Compound, Symmetry, Case, Method, Remark, Result, lab value
monoclinic Ga2HfF8, "C2/m, no. 12", -, DFT-PBEsol, -, mean atomic volume 14.3 Å3/atom, -
MnFe4Co4Ni, P4mm, +3% uniaxial strain along [110], DFT-PBEsol, -, mean transverse strain ε_trans -1.060 %, -
VW3Se7Te, P3m1, -, SevenNet-0 (machine-learned potential), doubtful: it includes the strain energy of another functional's geometry, E_form -0.58 eV/atom, -
Mg5Zn, Amm2, -, BLYP, -, "near-Fermi-level density of states (DOS, window half-width ≈ 0.2 eV) 0.356 states/eV per atom", -
orthorhombic TaY2N3O, "Immm, no. 71", -, DFT-PBEsol, -, mean atomic volume 13.4 Å3/atom, -
monoclinic C12H6N2O2S, "P2_1/c, no. 14", at 4 GPa, r2SCAN+D4, -, mean atomic volume 9.1 Å3/atom, "C12H6N2O2S (P21/c) at ambient pressure: volume = 10.99 Å³/atom (120 K, diffraction)"
monoclinic C29H23OP, "Cc, no. 9", at 0.5 GPa, rVV10, -, mean atomic volume 9.7 Å3/atom, "C29H23OP (Cc) at ambient pressure: volume = 10.57 Å³/atom (273 K, diffraction)"
orthorhombic VCuIn2S4, "Amm2, no. 38", -, MACE-MPA-0 (machine-learned potential), doubtful: it relaxed to a cell whose proportions differ from the given one's by over 8%; without LO-TO splitting, highest optical phonon frequency at Γ 365 cm-1, -
monoclinic Rh4Co4W, "Cm, no. 8", "+2% biaxial strain in the (100) plane, other dimensions held", DFT-PBEsol, -, nearest-neighbor distance averaged over all atoms 2.583 angstrom; shortest Rh–X distance (X in the first shell) 2.579 angstrom; distance from Rh to its farthest first-shell neighbor 2.723 angstrom, -
trigonal Al5Ni4Co, "P3m1, no. 156", "-3.6% biaxial strain in the (0001) plane, other dimensions held", DFT-r2SCAN, -, net magnetic moment μ 0.18 μ_B/atom, -
rhombohedral TiSe2, "R-3m, no. 166", +2.4% biaxial strain in the (0001) plane, SOGGA, "doubtful: the average over energy may be far from the value at the Fermi level itself, and can even change the other way", "near-Fermi-level density of states (DOS, window half-width ≈ 0.2 eV) 0.312 states/eV per atom", -
GaAlP2, P3m1, -, DFT-PBEsol, -, electron effective mass 0.27 m_e, -